DFT results

cubic NiSnGe (F-43m)
functional: optPBE-vdW
elastic constant C44: 17.42 GPa
Drude plasma energy (mean over directions): 6.140 eV
resistivity times mean free path, ρλ (mean over directions): 10.86 10⁻¹⁶ Ω m²
Poisson's ratio (Hill average): 0.377
longitudinal speed of sound in a polycrystal: 3.965 km/s
transverse speed of sound in a polycrystal: 1.759 km/s

IrCoSi2 (Pmn21)
functional: optB88-vdW
volume: 13 Å³/atom

triclinic Mn8FeCoGa2 (P-1)
functional: PBEsol
remark: doubtful
density of states within about 0.4 eV of the Fermi level: 1.014 states/eV per atom
spin polarisation near the Fermi level: -5.58 %
shear modulus (Hill average): 85.15 GPa
Young's modulus (Hill average): 222.3 GPa
highest zone-centre vibration of the computed cell: 299.7 cm⁻¹
largest spin moment on one atom: 1.968 μB

Al6WO12 (R-3), at 6 GPa
functional: r2SCAN
static dielectric constant: 19

tetragonal Ni3CuAl2 (P4/mmm)
functional: vdW-DF3-opt1
density of states within about 0.2 eV of the Fermi level: 0.504 states/eV per atom

orthorhombic TaVB4 (Immm)
functional: RPA@r²SCAN
formation energy: -0.7 eV/atom

WN (Pm-3m), -2% biaxial strain in the (001) plane
functional: PBEsol
volume: 11 Å³/atom
expt.: unstrained WN (P-6m2): volume = 10.23 Å³/atom (diffraction)

TaNiCu4 (F-43m)
functional: HISS
density of states within about 0.2 eV of the Fermi level: 0.413 states/eV per atom

AlHf4N4 (I4/m)
functional: r2SCAN
formation energy: -1.4 eV/atom

monoclinic BaLaTeS (C2/m)
functional: vdW-DF3-opt2
density of states within about 0.4 eV of the Fermi level: 0.453 states/eV per atom

Ti2Ag (I4/mmm)
functional: GAM
remark: without LO-TO splitting
highest zone-center phonon frequency: 306 cm-1

orthorhombic SrCaPt2Ga (Imm2), biaxial ε_∥ = -0.5%, (010) plane
functional: r2SCAN
volume: 22 Å³/atom

rhombohedral La2Rh3Ge (R-3m), -4.5% biaxial strain parallel to (0001), zero out-of-plane strain
functional: PET-OMat-S (machine-learned potential)
remark: without LO-TO splitting
highest zone-center phonon frequency: 290 cm-1

CdTi4SnC2 (P-6m2)
functional: r²SCAN+rVV10
density of states within about 0.2 eV of the Fermi level: 0.348 states/eV per atom

monoclinic Li2SnGeSe3S (Cm), biaxial ε_∥ = +1.6%, (100) plane
functional: PBEsol
energy relative to the unstrained cell: 2.540 meV/atom
mean in-plane stress, positive in tension: 1.119 GPa

trigonal AcScTeO6 (P312)
functional: HSE06
remark: without LO-TO splitting
highest zone-center phonon frequency: 720 cm-1

trigonal KInMo2O8 (P-3m1)
functional: r2SCAN
lowest optical phonon at the zone centre (negative if imaginary): 29.67 cm⁻¹
mean electronic relative permittivity: 2.949
long-wavelength refractive index (mean over directions): 1.717
birefringence (extraordinary less ordinary index): -0.056

Ta2NbC2N (Cm)
functional: SevenNet-l3i5 (machine-learned potential)
shear modulus (Hill average): 148.9 GPa
Young's modulus (Hill average): 382.6 GPa
highest zone-centre vibration of the computed cell: 652.6 cm⁻¹
energy of mixing from Ta2NbN3 and Ta2NbC3 in the Amm2 structure: 9.432 meV/atom
Poisson's ratio (Hill average): 0.285
longitudinal speed of sound in a polycrystal: 6.471 km/s

trigonal RbLiSnCl6 (P312), biaxial ε_∥ = +0.8%, (0001) plane
functional: HSE06
lattice constant a: 6.640 Å
lattice constant c: 7.297 Å
density: 2.526 g/cm³
mean distance to the nearest neighbour: 2.565 Å
shortest distance from Sn to its first shell of neighbours: 2.449 Å
longest distance from Sn to its first shell of neighbours: 2.449 Å

orthorhombic Au2AgPd3In2 (C222)
functional: PBEsol
elastic Debye temperature: 208.3 K

cubic ScIrNiIn (F-43m)
functional: HSE06
formation energy: -0.6 eV/atom

tetragonal LiCuHgPbTe4 (I-4)
functional: PET-MAD-S 1.6 (machine-learned potential)
formation energy: -0.4 eV/atom

CdSiP2 chalcopyrite, external pressure of 0.5 GPa
functional: evGW0@r²SCAN
computed band gap: 1.9 eV
expt.: CdSiP2 (chalcopyrite, I-42d) at ambient pressure: band gap = 2.15 eV

AcScWO6 (P312)
functional: optB88-vdW
hole mass (harmonic mean over directions): 1.022 m_e

Si (Ia-3), -1.5% uniaxial strain along [001]
functional: r2SCAN
energy relative to the unstrained cell: 2.431 meV/atom
uniaxial stress, positive in tension: -2.828 GPa

tetragonal SrPd2SnP (I4mm)
functional: HSE06
volume: 21 Å³/atom

WMoNi2 (Pm)
functional: r2SCAN
phonon-limited resistivity at 300 K: 21 μΩ cm

Cs2KRbTe2 (P-4m2)
functional: MACE-MPA-0 (machine-learned potential)
elastic constant C44: 2.18 GPa
Poisson's ratio (Hill average): 0.375
longitudinal speed of sound in a polycrystal: 2.213 km/s
transverse speed of sound in a polycrystal: 0.989 km/s
elastic Debye temperature: 87.70 K

orthorhombic Li2CaMg3Au6 (Cmmm)
functional: LDA
remark: doubtful: it includes the strain energy of another functional's geometry
energy of mixing from CaMgAu2 and LiMgAu2 in the P4/mmm structure: 42.97 meV/atom

rhombohedral ordered Hg0.5Zn0.5Te (R3m)
functional: r2SCAN
remark: doubtful
lattice thermal conductivity along the c axis at 300 K: 1.494 W/(m K)

wurtzite SiC, uniaxially strained by -4.5% along [0001]
functional: PBEsol on HSE06 bands + spin-orbit coupling
electron mobility at 300 K (mean over directions): 694.5 cm²/(V s)
electron mobility at 300 K (along the stress): 478.2 cm²/(V s)
hole mobility at 300 K (along the stress): 848.9 cm²/(V s)
expt.: unstrained SiC (4-layer polytype, P63mc): electron mobility = 900 cm²/(V s) (300 K, handbook's upper value for pure samples); unstrained SiC (phase not stated): hole mobility = 40 cm²/(V s) (300 K, drift mobility, purest material)

α-Ga2O3, biaxial ε_∥ = -1.2%, (10-10) plane
functional: r2SCAN
lattice constant c: 13.28 Å
density: 6.549 g/cm³
mean distance to the nearest neighbour: 1.910 Å
shortest distance from O to its first shell of neighbours: 1.906 Å
longest distance from O to its first shell of neighbours: 2.085 Å
strain normal to the (10-10) plane: 1.003 %
expt.: unstrained Ga2O3 (corundum, R-3c): density = 6.44 g/cm³ (calculated from unit cell); unstrained Ga2O3 (α (corundum type), R-3c): a = 4.979, c = 13.429 Å (297 K, X-ray diffraction)